Cr3Al (Pm-3n) / BEEF-vdW / computed energy band gap 0.00 eV
SnPb4S2Te3 (I4mm, No. 107), (001) biaxial strain, ε∥ = +1.6%, ε⊥ = 0 / DFT-HSE06 / computed energy band gap 0.45 eV
La2Rh4FeSb3 (P-4m2, No. 115), using the La2Rh4FeAs3 cell parameters / HSE03 / computed energy band gap 0.00 eV
rhombohedral lanthanum aluminate (R-3c, No. 167) / DFT-HSE06 / computed energy band gap 5.50 eV; vs observed: band gap = 5.6 eV (single crystal, optical measurement)
urea (CH4N2O) (P-42_1m, No. 113) / GW (G0W0@HSE06) / computed energy band gap 8.41 eV; vs observed: optical gap = 6.18 eV (optical data)
Hf2BAs (Cmcm, No. 63) / DFT-HSE06 / computed energy band gap 0.00 eV
Au2ClF3 (C2, No. 5), ordered C2 structure with 38% unlike-atom pairs / HSE06+D3(BJ) / computed energy band gap 0.49 eV
rosiaite-type nickel antimonate, at 4.5 GPa / DFT-HSE06 / computed energy band gap 3.50 eV; vs observed: NiSb2O6 (tetragonal trirutile, P42/mnm): band gap = 3.2 eV (powder, nanostructure, UV-vis absorption)
chalcopyrite silver gallium selenide / Hartree-Fock / computed energy band gap 7.84 eV; vs observed: band gap = 1.8 eV (powder, optical band gap)
Sn2H2Cl4 (P2_1/c, No. 14) / DD-RSH-CAM / computed energy band gap 5.82 eV
Nb3Si5C8 (P3m1, No. 156), at 9 GPa / DFT-HSE06 / computed energy band gap 0.00 eV
CsSnBiBr6 (P312, No. 149) / DFT-r2SCAN / computed energy band gap 2.84 eV